Relaxed structures from a DFT study of Sc on Ta's site in SrBi2Ta2O9 (Cmc21)

They can include metastable forms and reference structures, such as a clean host or a free molecule. Learned potentials proposed many of the starting structures, and made any amorphous part.

A periodic cell (Bi16O72ScSr8Ta15, charge +1, net moment 1 μB), relaxed in DD-RSH-CAM with forces of up to 0.10 eV/Å left:
112
Lattice="0 0 -11.1166 0 11.1055 -5.5583 12.5713 -2.7764 0" pbc="T T T"
O 1.653 8.357 -15.474
O 10.467 8.376 -15.522
O 6.275 8.497 -15.11
O 8.666 4.57 -14.161
O 3.904 7.298 -14.183
O 12.532 3.983 -14.109
Sr 12.532 6.928 -14.064
Ta 2.062 6.971 -14.083
Ta 10.516 4.176 -14.019
Bi 5.038 4.041 -13.424
Bi 7.562 6.745 -13.417
Bi 5.054 9.469 -13.389
O 2.008 5.571 -12.753
O 10.489 2.75 -12.737
O 10.877 5.543 -12.668
O 10.434 8.286 -12.734
O 1.697 8.356 -12.697
O 6.244 2.606 -12.369
O 6.364 5.381 -12.343
O 6.248 8.125 -12.318
O 3.912 3.889 -11.479
O 0.094 10.042 -11.465
O 8.683 1.012 -11.384
O 12.564 1.636 -11.371
O 3.878 9.301 -11.364
Sr 12.567 -1.374 -11.292
Sr 12.555 4.118 -11.273
Ta 2.081 4.215 -11.288
O 8.692 6.565 -11.298
Ta 10.502 6.938 -11.252
Ta 10.513 1.379 -11.243
Ta 2.034 9.588 -11.132
Bi 5.191 1.524 -10.878
Bi 7.581 -1.184 -10.613
Bi 7.554 4.362 -10.607
Bi 5.02 7.126 -10.618
O 2.078 -0.004 -9.966
O 10.522 2.832 -9.966
O 1.704 2.906 -9.955
O 2.082 5.644 -9.973
O 10.554 8.381 -9.96
O 10.9 0.033 -9.896
O 10.977 5.608 -9.91
O 1.608 8.338 -9.849
O 6.35 0.206 -9.608
O 6.188 2.948 -9.596
O 6.227 8.497 -9.571
O 6.304 5.684 -9.514
O 8.644 -1.008 -8.644
Sc 1.837 1.51 -8.614
O 8.699 4.575 -8.635
O 3.884 7.364 -8.589
O 12.493 -1.662 -8.524
Ta 10.487 -1.377 -8.459
Ta 10.528 4.192 -8.476
O 0.007 6.676 -8.53
Sr 12.551 1.417 -8.448
Ta 2.055 6.921 -8.412
Sr 12.547 6.994 -8.409
Bi 5.144 4.097 -7.883
Bi 7.592 6.803 -7.852
Bi 5.007 9.499 -7.866
Bi 7.554 1.202 -7.847
O 3.44 0.58 -7.434
O 10.48 2.75 -7.189
O 10.5 8.296 -7.193
O 2.308 0.04 -7.134
O 10.848 -0.027 -7.119
O 1.67 2.816 -7.073
O 2.095 5.519 -7.147
O 10.892 5.528 -7.126
O 1.651 8.294 -7.123
O 6.176 2.576 -6.857
O 6.369 -0.207 -6.804
O 6.372 5.403 -6.812
O 6.26 8.19 -6.8
O 8.665 6.586 -5.857
O 8.653 1.031 -5.819
O 12.522 1.635 -5.76
O 12.55 7.194 -5.787
O 3.9 9.318 -5.838
Sr 12.548 -1.349 -5.666
Ta 10.499 1.404 -5.692
O 3.931 3.835 -5.746
Ta 2.095 4.104 -5.707
Sr 12.565 4.147 -5.684
Ta 10.51 6.949 -5.693
Ta 2.071 9.733 -5.686
Bi 7.535 -1.195 -5.095
Bi 5.055 7.158 -5.077
Bi 5.047 1.638 -5.037
Bi 7.614 4.379 -5.016
O 2.073 0.03 -4.412
O 10.464 2.839 -4.392
O 2 5.607 -4.384
O 10.863 0.043 -4.337
O 1.675 2.803 -4.327
O 10.864 5.597 -4.349
O 6.357 0.169 -3.999
O 6.304 2.953 -3.992
O 6.381 5.753 -3.998
O 8.662 -0.996 -3.004
O 0.001 1.18 -2.982
O 3.906 1.779 -3.029
Ta 10.506 -1.356 -2.914
Ta 2.071 1.417 -2.912
Sr 0.013 4.201 -2.926
Bi 7.589 1.153 -2.358
O 2.065 -0.045 -1.636
O 10.893 -0.021 -1.565
O 1.693 2.763 -1.576
O 6.258 -0.042 -1.192

A periodic cell (Bi16O72ScSr8Ta15), relaxed in DD-RSH-CAM with forces of up to 0.28 eV/Å left:
112
Lattice="0 0 -11.1166 0 11.1055 -5.5583 12.5713 -2.7764 0" pbc="T T T"
O 1.665 8.351 -15.471
O 10.465 8.379 -15.528
O 6.293 8.48 -15.104
O 8.671 4.556 -14.161
O 3.899 7.264 -14.189
O 12.531 3.967 -14.125
Ta 2.064 6.947 -14.069
Ta 10.523 4.179 -14.019
Sr 0.014 9.714 -14.047
Bi 5.031 4.042 -13.443
Bi 7.507 6.812 -13.415
Bi 4.969 9.592 -13.336
O 2.01 5.531 -12.762
O 1.679 2.748 -12.675
O 10.515 2.743 -12.74
O 10.883 5.537 -12.667
O 1.689 8.294 -12.676
O 10.431 8.279 -12.735
O 6.248 2.625 -12.383
O 6.333 5.414 -12.345
O 6.224 8.169 -12.299
O 3.92 3.87 -11.488
O 8.689 1.023 -11.396
O 3.893 9.323 -11.37
O 0.066 10.017 -11.439
Ta 2.087 4.181 -11.264
O 0.009 4.398 -11.335
O 8.682 6.568 -11.299
Sr 0.003 6.895 -11.262
Ta 10.496 6.935 -11.253
Sr 0.029 1.393 -11.247
Ta 10.513 1.375 -11.243
Ta 2.033 9.642 -11.179
Bi 5.207 1.535 -10.882
Bi 7.576 -1.202 -10.578
Bi 7.556 4.388 -10.626
Bi 5.029 7.139 -10.641
O 2.036 0.001 -10.002
O 10.513 2.83 -9.972
O 2.095 5.638 -9.975
O 10.545 8.377 -9.962
O 10.897 0.032 -9.896
O 1.771 2.879 -9.922
O 10.964 5.604 -9.911
O 1.629 8.35 -9.873
O 6.347 0.209 -9.598
O 6.198 2.957 -9.601
O 6.23 8.502 -9.57
O 6.308 5.698 -9.529
O 8.65 -0.998 -8.632
O 8.698 4.569 -8.648
O 0.005 6.678 -8.551
O 3.888 7.374 -8.579
O 12.491 -1.657 -8.527
Ta 10.512 -1.381 -8.453
Sc 1.917 1.442 -8.534
Sr 0.002 4.18 -8.462
Ta 10.529 4.186 -8.479
Ta 2.061 6.941 -8.439
Sr 12.56 6.987 -8.427
Bi 7.565 1.201 -7.854
Bi 5.136 4.101 -7.883
Bi 7.585 6.804 -7.85
Bi 4.998 9.502 -7.866
O 3.443 0.576 -7.44
O 10.477 2.743 -7.196
O 2.086 5.537 -7.155
O 10.498 8.289 -7.198
O 2.193 -0.04 -7.127
O 10.861 -0.029 -7.116
O 1.625 2.844 -7.072
O 10.889 5.52 -7.128
O 1.641 8.297 -7.132
O 6.176 2.58 -6.859
O 6.345 -0.167 -6.786
O 6.365 5.407 -6.818
O 6.262 8.204 -6.808
O 8.668 6.589 -5.862
O 8.658 1.027 -5.835
O 12.516 1.653 -5.751
O 3.925 3.826 -5.777
O 12.545 7.181 -5.798
O 3.903 9.324 -5.836
Sr 0.014 1.41 -5.685
Ta 10.51 1.402 -5.689
Ta 2.086 4.111 -5.721
Sr 0.003 6.926 -5.684
Ta 10.516 6.947 -5.69
Ta 2.068 9.725 -5.689
Bi 7.537 -1.194 -5.084
Bi 5.028 1.638 -5.093
Bi 5.049 7.177 -5.055
Bi 7.62 4.375 -4.994
O 2.065 0.015 -4.369
O 10.448 2.839 -4.397
O 1.994 5.598 -4.39
O 10.87 0.042 -4.339
O 1.683 2.803 -4.33
O 10.871 5.598 -4.346
O 6.357 0.169 -4.004
O 6.295 2.957 -4.012
O 6.377 5.753 -3.994
O 12.568 -1.599 -2.991
O 8.671 -0.988 -3.014
O 3.901 1.788 -3.011
Ta 10.524 -1.36 -2.912
Ta 2.08 1.413 -2.907
Sr 0.024 4.192 -2.92
Bi 7.578 1.151 -2.368
O 2.066 -0.049 -1.634
O 10.905 -0.026 -1.56
O 6.253 -0.03 -1.189

A periodic cell (Bi16O72ScSr8Ta15, charge -2), relaxed in DD-RSH-CAM with forces of up to 0.12 eV/Å left:
112
Lattice="0 0 -11.1166 0 11.1055 -5.5583 12.5713 -2.7764 0" pbc="T T T"
O 10.441 8.394 -15.54
O 1.661 8.362 -15.449
O 6.217 8.517 -15.128
O 12.543 3.93 -14.115
O 8.677 4.595 -14.141
O 3.886 7.33 -14.142
Ta 10.506 4.189 -14.02
Ta 2.063 6.939 -14.039
Sr 0.05 9.752 -13.996
Bi 5.038 3.95 -13.405
Bi 7.563 6.721 -13.41
Bi 5.025 9.497 -13.407
O 10.464 2.723 -12.762
O 2.048 5.5 -12.763
O 1.671 2.734 -12.666
O 10.898 5.513 -12.654
O 1.657 8.262 -12.651
O 10.453 8.265 -12.744
O 6.258 2.618 -12.362
O 6.355 5.366 -12.347
O 6.222 8.132 -12.348
O 8.678 0.996 -11.379
O 12.542 1.662 -11.372
O 3.898 3.801 -11.363
O 8.675 6.553 -11.378
O 3.902 9.302 -11.351
O 12.539 7.167 -11.31
Ta 2.076 9.725 -11.278
Sr 0.035 1.38 -11.188
Ta 10.522 1.389 -11.242
Ta 2.064 4.153 -11.235
Sr 0.008 6.943 -11.228
Ta 10.512 6.935 -11.237
Bi 7.566 -1.169 -10.603
Bi 7.553 4.369 -10.643
Bi 5.029 7.149 -10.625
Bi 4.965 1.599 -10.512
O 2.089 0.016 -10.012
O 10.473 2.839 -9.976
O 2.054 5.622 -9.973
O 10.493 8.387 -9.966
O 10.893 0.063 -9.884
O 1.634 2.878 -9.926
O 10.878 5.591 -9.874
O 1.636 8.354 -9.872
O 6.259 2.986 -9.577
O 6.371 5.755 -9.583
O 6.223 8.524 -9.567
O 6.335 0.176 -9.549
O 12.48 -1.644 -8.561
O 8.668 -0.951 -8.6
O 4.046 1.891 -8.575
O 12.544 3.901 -8.56
O 8.675 4.557 -8.576
O 3.885 7.324 -8.595
Sc 2.087 1.424 -8.465
Ta 10.509 4.175 -8.457
Ta 2.052 6.976 -8.478
Sr 0.01 9.737 -8.463
Ta 10.538 -1.381 -8.449
Sr 0.022 4.162 -8.439
Bi 4.992 3.871 -7.884
Bi 7.571 1.153 -7.841
Bi 7.551 6.709 -7.847
Bi 5.037 9.522 -7.843
O 10.471 2.706 -7.195
O 2.045 5.529 -7.169
O 10.503 8.262 -7.202
O 2.032 -0.127 -7.122
O 10.889 -0.041 -7.085
O 10.903 5.499 -7.099
O 1.638 8.287 -7.123
O 1.607 2.817 -7.035
O 6.352 -0.201 -6.783
O 6.251 2.595 -6.765
O 6.365 5.372 -6.761
O 6.209 8.122 -6.791
O 8.673 0.983 -5.812
O 3.895 3.784 -5.799
O 8.69 6.542 -5.817
O 12.557 7.188 -5.774
O 3.896 9.316 -5.835
Sr 0.039 1.372 -5.695
Ta 10.515 1.39 -5.672
O 12.525 1.668 -5.729
Ta 2.063 4.129 -5.72
Sr 0.018 6.934 -5.671
Ta 10.518 6.942 -5.679
Ta 2.067 9.722 -5.678
Bi 7.555 -1.178 -5.06
Bi 5.044 1.593 -5.085
Bi 7.536 4.376 -5.104
Bi 5.042 7.136 -5.096
O 2.061 0.036 -4.379
O 10.447 2.85 -4.408
O 2.033 5.614 -4.394
O 10.896 0.047 -4.316
O 1.665 2.823 -4.308
O 10.905 5.609 -4.321
O 6.354 0.196 -4.018
O 6.216 2.974 -4.022
O 6.359 5.747 -4.013
O 12.568 -1.626 -3.008
O 8.689 -1.011 -3.04
O 3.894 1.763 -3.038
Ta 10.52 -1.372 -2.902
Ta 2.061 1.4 -2.913
Sr 0.019 4.19 -2.9
Bi 7.554 1.203 -2.265
O 2.058 -0.058 -1.641
O 10.906 -0.051 -1.539
O 6.379 -0.212 -1.251

A periodic cell (Bi16O72ScSr8Ta15, charge -1, net moment 1 μB), relaxed in DD-RSH-CAM with forces of up to 0.14 eV/Å left:
112
Lattice="0 0 -11.1166 0 11.1055 -5.5583 12.5713 -2.7764 0" pbc="T T T"
O 1.654 8.362 -15.451
O 10.43 8.394 -15.544
O 6.204 8.524 -15.115
O 8.662 4.562 -14.167
O 12.532 3.928 -14.125
O 3.884 7.332 -14.145
Ta 10.511 4.18 -14.02
Ta 2.054 6.939 -14.041
Sr 0.033 9.742 -14.006
Bi 5.025 3.956 -13.38
Bi 7.543 6.741 -13.416
Bi 5.019 9.504 -13.389
O 10.456 2.719 -12.768
O 2.043 5.502 -12.766
O 10.448 8.265 -12.753
O 10.876 5.511 -12.662
O 1.65 8.267 -12.66
O 6.352 5.359 -12.369
O 6.217 2.579 -12.31
O 6.214 8.126 -12.346
O 8.679 0.989 -11.381
O 12.539 1.662 -11.378
O 3.898 3.806 -11.373
O 8.666 6.557 -11.37
O 12.536 7.174 -11.33
O 3.9 9.298 -11.347
Ta 2.069 9.732 -11.287
Sr 0.024 1.38 -11.21
Ta 10.522 1.389 -11.24
Ta 2.056 4.155 -11.234
Sr 0.003 6.946 -11.232
Ta 10.511 6.94 -11.237
Bi 7.556 -1.178 -10.594
Bi 5.038 1.636 -10.589
Bi 7.598 4.41 -10.633
Bi 4.999 7.153 -10.625
O 2.102 0.022 -9.999
O 10.467 2.84 -9.98
O 2.048 5.623 -9.977
O 10.488 8.392 -9.971
O 10.891 0.058 -9.887
O 1.617 2.877 -9.932
O 10.876 5.597 -9.884
O 1.626 8.355 -9.88
O 6.35 0.202 -9.554
O 6.277 3.01 -9.552
O 6.357 5.754 -9.597
O 6.225 8.498 -9.557
O 12.491 -1.648 -8.563
O 8.668 -0.964 -8.593
O 12.53 3.909 -8.57
O 8.676 4.581 -8.605
O 3.879 7.33 -8.598
Ta 10.542 -1.385 -8.453
Sc 2.034 1.44 -8.475
O 4.04 2.042 -8.532
Ta 10.511 4.178 -8.455
Ta 2.041 6.989 -8.483
Sr 0.006 9.743 -8.462
Sr 0.008 4.18 -8.448
Bi 7.528 6.738 -7.889
Bi 7.634 1.108 -7.823
Bi 5.092 3.799 -7.812
Bi 5.013 9.504 -7.828
O 10.459 2.707 -7.198
O 2.012 5.537 -7.178
O 10.506 8.263 -7.207
O 2.055 -0.11 -7.13
O 10.89 -0.043 -7.097
O 10.899 5.501 -7.102
O 1.632 8.295 -7.127
O 1.588 2.821 -7.042
O 6.37 -0.222 -6.778
O 6.311 5.322 -6.845
O 6.204 8.109 -6.787
O 6.304 2.543 -6.714
O 3.915 3.834 -5.887
O 8.669 6.539 -5.85
O 8.684 0.952 -5.804
O 12.55 7.189 -5.768
O 3.885 9.3 -5.834
Sr 0.035 1.379 -5.681
Ta 10.521 1.388 -5.671
O 12.525 1.667 -5.724
Ta 2.062 4.138 -5.74
Sr 0.016 6.941 -5.677
Ta 10.496 6.939 -5.685
Ta 2.054 9.73 -5.67
Bi 7.568 -1.217 -5.056
Bi 4.997 7.153 -5.066
Bi 5.064 1.543 -5.026
Bi 7.565 4.346 -5.017
O 2.052 0.033 -4.38
O 10.436 2.846 -4.417
O 2.037 5.618 -4.401
O 10.895 0.045 -4.317
O 1.706 2.827 -4.321
O 10.88 5.606 -4.328
O 6.359 0.161 -4.008
O 6.239 2.947 -3.973
O 6.344 5.745 -4.031
O 12.569 -1.614 -3.014
O 8.682 -1.004 -3.025
O 3.907 1.733 -3.022
Ta 10.52 -1.369 -2.899
Ta 2.067 1.4 -2.912
Sr 0.027 4.18 -2.906
Bi 7.561 1.166 -2.243
O 2.048 -0.053 -1.635
O 1.675 2.74 -1.557
O 10.901 -0.049 -1.542
O 6.337 -0.198 -1.216
